r²SCAN run on orthorhombic AuCTi3 (space group Cmcm) finished: Ti 3d orbital occupancy per atom = 2.8, titanium 3d band centre (filled states only, Fermi level at zero) = -1.99 eV, Au 5d orbital occupancy per atom = 9.5, gold 5d band centre (filled states only, Fermi level at zero) = -5.45 eV, C 2p orbital occupancy per atom = 3.4, carbon 2p band centre (filled states only, Fermi level at zero) = -3.47 eV
r²SCAN run on Fe4Rh5Pt (space group P4/mmm) finished: color coordinate L* = 81, redness (a*) = 0.00, yellowness (b*) = -1, metric chroma C*_ab = 1
r²SCAN run on orthorhombic MgNi2Si2 (space group Cmcm) finished: mean atomic volume = 13.9 Å³ per atom
r²SCAN run on ZrFeGe3 (space group Pbcm) finished: average Bader volume per Zr atom = 14.4 Å³, average Bader volume per Fe atom = 11.9 Å³, average Bader volume per Ge atom = 19.0 Å³
r²SCAN run on SrAl2TeO6 (space group C2/c) finished: energy separation between the two highest valence bands = 0.08 eV
r2SCAN+rVV10 run on MnTl2SnPo4 (space group I-42m) finished: net magnetization = 0.00 μB/atom
r2SCAN+U shifted to the HSE06 gap run on NaCoF3 (space group Cmcm) finished: direct absorption edge (α = 1 μm⁻¹) = 5.11 eV, calculated absorption edge offset above E_g = 0.11 eV, direct absorption edge (α = 10 μm⁻¹) = 7.23 eV, absorption coefficient at 589 nm from direct transitions = 0.00 per μm, ideal solar cell efficiency η (thickness L = 0.5 μm, direct absorption) = 0.0 %
r²SCAN run on La2Zn15Ga2 (space group R-3m) finished: unscreened plasma frequency = 4.29 eV, Fermi velocity v_F (rms) = 7.41 ×10⁵ m/s, figure of merit ρ_0λ = 20.8 ×10⁻¹⁶ Ω m², lowest plasma frequency ω_p = 4.04 eV, ħω_p (max) = 4.77 eV, ρλ product along the best axis = 17.7 ×10⁻¹⁶ Ω m²
r²SCAN run on monoclinic Nb6Rh2Ta (space group C2/m) finished: electric field gradient V_zz at Ta = 5.68 ×10²¹ V/m², η_Q(Ta) = 0.26, abs(C_Q) for Ta = 435 MHz, highest Ta NQR frequency = 92.6 MHz, electric field gradient V_zz at Rh = 6.97 ×10²¹ V/m², η_Q(Rh) = 0.14
r²SCAN run on orthorhombic ordered BaSn0.5Ge0.5 (space group Amm2) finished: abs. cross section per particle volume (small sphere in water, 400–700 nm) = 12 μm²/μm³, abs. cross section per particle volume (small sphere in water, 700–1350 nm) = 4.5 μm²/μm³
HSE06 run on monoclinic KNaO5Si2 (space group P21/c) finished: calculated smallest valence-to-conduction band separation at the same k-point = 6.42 eV, calculated fundamental gap including spin–orbit effects = 6.42 eV
r²SCAN run on hexagonal Al5Ba4InSr (space group P-6m2) finished: R at λ = 450 nm = 46 %, R at λ = 550 nm = 49 %, R at λ = 633 nm = 51 %, R at λ = 650 nm = 51 %
r²SCAN run on tetragonal InLa5Ru2 (space group I4/mcm) finished: R at λ = 450 nm = 57 %, R at λ = 550 nm = 60 %, R at λ = 633 nm = 63 %, R at λ = 650 nm = 63 %
HSE06 run on monoclinic Fe2O5Ti (space group C2/c) finished: calculated E_gap = 3.42 eV [experiment: Fe2O5Ti (alloy, Cmcm): band gap = 1.81 eV (diffuse reflectance)]
r2SCAN+rVV10 run on monoclinic Bi2K3NpTe6 (space group C2/m) finished: hole effective mass along a direction 3° from [101] = 4.8 m₀, hole mass along the b-axis = 45 m₀
r²SCAN run on Ga3Al (space group Cmmm) finished: width of the hyperbolic frequency range = 0.00 eV, mean ε2 over 800–2500 nm (interband only, no Drude term) = 98
r²SCAN run on cubic CaZn13 (space group Fm-3c) finished: R at λ = 450 nm = 72 %, R at λ = 550 nm = 70 %, R at λ = 633 nm = 69 %, R at λ = 650 nm = 68 %
r2SCAN+rVV10 run on tetragonal As2GeSr (space group I-42d) finished: electron band mass = 0.40 m₀
r2SCAN+rVV10 run on monoclinic CaO4PTl (space group P21/m) finished: average Bader volume per Tl atom = 30.5 Å³, average Bader volume per Ca atom = 12.0 Å³, average Bader volume per P atom = 2.8 Å³, average Bader volume per O atom = 16.0 Å³
r2SCAN+rVV10 shifted to the HSE06 gap run on Pb2CuCl6 (space group P21/c) finished: refractive index extrapolated to infinite wavelength = 2.07, high-frequency dielectric constant ε_∞ = 4.27, refractive index n (λ = 589 nm) = 2.14, birefringence in the long-wavelength limit = 0.063, optical birefringence at 589 nm = 0.091, direct absorption edge (α = 1 μm⁻¹) = 2.72 eV
HSE06 run on FeAsSe (space group P21/c) finished: calculated E_gap = 1.14 eV [experiment: band gap = 0.6 eV (Arrhenius slope of resistivity)]
r²SCAN run on monoclinic CaO8P2Ru (space group C2/m) finished: ΔE to next VB (same spin) = 0.46 eV
r²SCAN run on rhombohedral LiO6SbSr3 (space group R-3c) finished: hole effective mass in the ab plane = 3.7 m₀, m*_h,∥c = 1.7 m₀
r²SCAN run on rhombohedral HfRh4Sc2Zn (space group R-3m) finished: unscreened plasma frequency = 3.26 eV, Fermi velocity v_F (rms) = 5.25 ×10⁵ m/s, figure of merit ρ_0λ = 26.9 ×10⁻¹⁶ Ω m², lowest plasma frequency ω_p = 3.17 eV, ħω_p (max) = 3.30 eV, ρλ product along the best axis = 26.1 ×10⁻¹⁶ Ω m²